Simulation summary

Hf2GaC (P6_3/mmc, No. 194) / r2SCAN / volume: 16.2 Å^3/atom
Ce2Co15Al2 (R-3m) / r2SCAN / volume: 13.0 Å^3/atom
ZnGeO3 ilmenite / r2SCANh / volume: 9.8 Å^3/atom
Li4IrO4 (I4/m, No. 87) / r2SCAN / volume: 10.4 Å^3/atom
CaHfIr (P4/nmm) / r2SCAN / volume: 24.4 Å^3/atom
Cs2SiSe4 (C2/m) / r2SCAN+rVV10 / volume: 34.9 Å^3/atom; vs measured: volume = 35.12 Å³/atom (298 K, diffraction)
LiZn2F5 (Cmcm, No. 63) / r2SCAN / volume: 12.1 Å^3/atom
Zn3CoFe8O16 (R3m, No. 160) / r2SCAN+U / volume: 10.7 Å^3/atom
Hf3AsN (Cmcm, No. 63) / r2SCAN / volume: 16.0 Å^3/atom
Ag2ZnIn2S5 (Cm, No. 8) / r2SCAN / volume: 23.5 Å^3/atom
Ca2In3Sn3 (R-3m, No. 166) / r2SCAN / volume: 26.3 Å^3/atom
orthorhombic SrSnO3 (Pnma) / r2SCAN+rVV10 / volume: 13.1 Å^3/atom; vs measured: volume = 13.13 Å³/atom (diffraction)
InAl2P3 (Cmc2_1, No. 36) / r2SCAN / volume: 22.1 Å^3/atom
ordered HgTe0.75S0.25 (P-4m2, No. 115) / HSE06 / volume: 32.9 Å^3/atom
Mn2GeO4 (Imma) / r2SCAN / volume: 11.3 Å^3/atom
SrGeO3 (P-1, No. 2) / r2SCAN / volume: 16.2 Å^3/atom; vs measured: SrGeO3 (C2/c): volume = 15.91 Å³/atom (293 K, diffraction)
LaCdO (P4/nmm, No. 129) / r2SCAN / volume: 23.4 Å^3/atom
pretulite (ScPO4) / r2SCAN+D4 / volume: 10.4 Å^3/atom; vs measured: volume = 10.50 Å³/atom (diffraction)
Rb2HgGeTe4 (I-42m, No. 121) / r2SCAN+rVV10 / volume: 34.8 Å^3/atom
Sc2RuAl3 (P6_3/mmc, No. 194) / r2SCAN / volume: 17.2 Å^3/atom
Nb2Ni5 (Ibam) / r2SCAN / volume: 12.5 Å^3/atom
ZnIn2Se4 (I-4, No. 82) / HSE06 / volume: 27.7 Å^3/atom; vs measured: volume = 26.60 Å³/atom (diffraction)
Ba2Sr3Pd (Immm, No. 71) / r2SCAN / volume: 51.0 Å^3/atom
Tl2SrSe2 (P-3m1) / r2SCAN / volume: 33.3 Å^3/atom